Simulation summary

According to DFT-PBEsol, CaSrZr2O6 (P4/mmm) has a computed E<sub>g</sub>^dir of 3.357 eV.
At the HSE06@PBE level, BN (P-6m2) (+3% biaxial strain in the (0001) plane, other dimensions held) shows a computed E<sub>g</sub>^dir of 5.582 eV. Measurements on BN (hexagonal layered, P63/mmc) find a smallest direct gap of 6.36 eV (film, 300 K, photocurrent excitation spectroscopy).
At the optB88-vdW level, CuGaSiO4 (#9) (+3% equibiaxial strain in (001), other strain components zero) shows a computed E<sub>g</sub>^dir of 0.969 eV.
At the hybrid DFT (HSE06) level, wurtzite CdTe (P6<sub>3</sub>mc) shows a computed E<sub>g</sub>^dir of 1.582 eV. Experiment gives CdTe (P63mc) a band gap of 1.47 eV (film, UV-Vis absorption).